First-principles data

Q: What does r2SCAN give for VNb$_{8}$Ca$_{7}$F$_{48}$ [P$\bar{1}$, No. 2] (remark: the magnetic order is undecided)?
A: The largest atomic magnetic moment is 2.14 μB, the μ$_{0M}$ is 0.12 T and the energy change from FM to the most stable non-FM ordering is 0.0 meV per magnetic atom.

Task: estimate the HSE06+D3 result for Ag$_{2}$BaGeS$_{4}$ [I$\bar{4}$2m, No. 121].
Answer: average volume per atom 23 Å3/atom
Experimentally, it has a volume of 23.36 Å³/atom (diffraction).

Q: What does GW (G₀W₀@r²SCAN) give for InZnAsTe [R3m, No. 160] (start: r²SCAN)?
A: The calculated band gap is 1.0 eV.

Q: What does SCAN give for CdHg$_{2}$Te$_{2}$S [Cmc2$_{1}$, No. 36]?
A: The density is 7.13 g cm⁻³ and the N(E$_{F}$) is 0.00 per eV per atom.

Task: estimate the r²SCAN+rVV10 result for the (10-11) surface of wurtsalt ZnZrN2 [P3m1].
Answer: surface energy γ 1.6 J/m^2

Q: What does r2SCAN give for TiY$_{2}$N [Immm, No. 71]?
A: The surface energy γ of the lowest-energy face in its most stable termination at the nitrogen-rich limit is 0.87 J/m^2 and the electron work function for the energetically most favorable surface orientation and termination in the nitrogen-rich limit is 3.00 eV.

Task: estimate the r²SCAN+rVV10 result for Rb2Te3 [Pnma].
Answer: minimum anti-site pair energy 1.46 eV

Q: What does r²SCAN+U give for rock-salt CrN [Fm-3m]?
A: The shear modulus G is 198 GPa and the modulus of elasticity is 478 GPa.
In the lab, it shows a Young's modulus of 400 GPa (298 K).